Simulation summary

- AuSr2O2Br in #166: r2SCAN+D3(BJ)-ATM volume 22.9 Å³/atom
- Si5C3Ge2 in #119, (001) biaxial strain, ε = +1.6%: PET-OMAD-S (machine-learned potential) volume 14.0 Å³/atom
- Sr4Au4As3P in Imm2: MACE-MPA-0 (machine-learned potential) volume 26.5 Å³/atom
- TiRh7 in Fm-3m, +3% biaxial strain in the (001) plane: PET-MAD-S 1.6 (machine-learned potential) volume 14.2 Å³/atom
- NiCuSb in #216: MS2 volume 15.7 Å³/atom
- BeMg2O3 in #9: MACE-MPA-0 (machine-learned potential) volume 10.3 Å³/atom
- thortveitite (Sc2Si2O7) in #12, (100) biaxial strain, ε = -3%: PBEsol volume 11.1 Å³/atom [experimental value: unstrained Sc2Si2O7 (C2/m): volume = 11.47 Å³/atom (diffraction)]
- bct Si in I4/mmm, +0.75% uniaxial strain along [001]: CHGNet 0.3.0 (machine-learned potential) volume 21.6 Å³/atom [experimental value: unstrained Si (Fd-3m): volume = 20.02 Å³/atom (300 K, diffraction)]
- BiSAt in #11, +3% uniaxial deformation along [100]: LDA volume 34.9 Å³/atom
- Mg2Ca2AsTe2Cl in #44: vdW-DF3-opt1 volume 26.6 Å³/atom
- ZrSc2N2 in #166: PET-MAD-S 1.6 (machine-learned potential) volume 14.4 Å³/atom
- AgNb2Cl12 in #2: rVV10 volume 25.2 Å³/atom
- ordered Cs1.25K0.75S0.5Se0.5 in #8, -1.2% uniaxial deformation along [100]: r²SCAN volume 43.5 Å³/atom
- Mo2RuNi in I4/mmm: BLYP volume 14.6 Å³/atom
- FeIr7 in Fm-3m, at 10 GPa: PBEsol (remark: not the ground state) volume 13.4 Å³/atom
- Sn2AuCu3 in #164: MS0 volume 15.9 Å³/atom
- AgCuSi2N2O2 in #6: PBEsol volume 13.0 Å³/atom
- ordered BCl0.5Br2.5 in #6, P = 8 GPa: r2SCAN+D3(BJ) volume 21.1 Å³/atom
- MnCd2I5Cl in #8, +3% uniaxial deformation along [100]: r2SCAN+rVV10 volume 34.2 Å³/atom
- Tl2Ba2O5 in #46: PBEsol volume 18.0 Å³/atom [experimental value: Tl2Ba2O5 (Pnma): volume = 18.17 Å³/atom (diffraction)]
- HfTeSe in #12, P = 2 GPa: r2SCAN+D3(BJ) volume 26.6 Å³/atom
- Sb2Se2Te in #12: r2SCAN+rVV10 volume 28.9 Å³/atom [experimental value: Sb2Se2Te (R3m): volume = 28.79 Å³/atom (diffraction)]
- ordered GeS0.75Se0.75Te0.5 in #156: r2SCAN+rVV10 volume 23.0 Å³/atom
- antiperovskite Mn3PtN in Pm-3m: MACE-MPA-0 (machine-learned potential) (remark: not the ground state) volume 11.9 Å³/atom [experimental value: volume = 12.53 Å³/atom (diffraction)]